Calculated properties

crystal	symmetry	expt.	theory	result
CdI2-type MgI₂	-	a = 4.14, c = 6.9 Å (CdI2 type)	PBE	unit cell dimension a 4.208 Å; unit-cell parameter c 7.842 Å
H1 Li1 O1	P4/nmm, No. 129	volume = 9.08 Å³/atom (diffraction)	r²SCAN+D3	atomic volume 8.3 A^3/atom
Cs2TlAgBr6	Fm-3m	-	r2SCAN	atomization energy per atom 2.64 eV per atom
Ag1 Cs2 S4 V1	Fddd, No. 70	-	HSE06	E_f -1.10 eV per atom
CsCl-type ScAl	-	-	PBE	E_f -0.45 eV per atom
CaMgSi	Pnma	-	rVV10	longitudinal acoustic velocity (vL) 6.81 km s⁻¹; transverse sound velocity 4.22 km s⁻¹; Debye characteristic temperature 488 K
B2 C1 Lu1 Ni2	I4/mmm, No. 139	C11 = 293.9 GPa (77 K, ultrasonic phase method), C12 = 163.4 GPa (77 K, ultrasonic phase method)	BLYP	modulus of elasticity in shear (isotropic) 68.0 GPa; orientation-averaged Young's modulus 180 GPa; Poisson coefficient ν in the isotropic approximation 0.325; elastic tensor component C11 255 GPa; elastic tensor component C12 138 GPa; elastic tensor component C13 118 GPa
BaSnS2	P21/c	a = 6.092, b = 12.162, c = 6.246 Å (monoclinic, P21/c setting, powder XRD, on the paper's own axes)	LAK	unit cell dimension a 6.222 Å; cell parameter along the b axis 12.563 Å; unit-cell parameter c 6.388 Å; crystallographic angle β 94.48 °
C1 Re2	P6₃/mmc, No. 194	-	HSEsol	elastic tensor component C33 1103 GPa; elastic tensor component C44 303 GPa; elastic tensor component C66 296 GPa
B2 YMg	Pm-3m	a = 3.79 Å (CsCl type, 298 K)	r²SCAN+D4	unit cell dimension a 3.804 Å
malayaite (CaSnSiO₅)	-	volume = 12.17 Å³/atom (diffraction)	LDA	atomic volume 11.8 A^3/atom
Ce1 Na1 P2 Se6	P2₁/c, No. 14	volume = 25.52 Å³/atom (293 K, diffraction)	revPBE	atomic volume 28.2 A^3/atom
F6 Rb2 Zr1	P3̄m1, No. 164	a = 6.16, c = 4.82 Å (X-ray diffraction)	revPBE	unit cell dimension a 6.426 Å; unit-cell parameter c 5.175 Å
BaLa2In2Se7	Pbam	-	RPBE	unit cell dimension a 12.483 Å; cell parameter along the b axis 13.297 Å; unit-cell parameter c 4.278 Å
Cd1 Sb1	Pbca, No. 61	-	HSEsol	calculated smallest direct gap 0.81 eV
C16 Zr2Ni	I4/mcm	C11 = 159 GPa (CuAl2 (C16) type), C12 = 128.2 GPa (single crystal, 293 K), C13 = 85.7 GPa (single crystal, 293 K); Zr2Ni (I4/mcm): Young's modulus = 76.82 GPa (polycrystal, film, nanoindentation)	vdW-DF2	modulus of elasticity in shear (isotropic) 15.3 GPa; orientation-averaged Young's modulus 43.8 GPa; Poisson coefficient ν in the isotropic approximation 0.433; elastic tensor component C11 143 GPa; elastic tensor component C12 115 GPa; elastic tensor component C13 84.4 GPa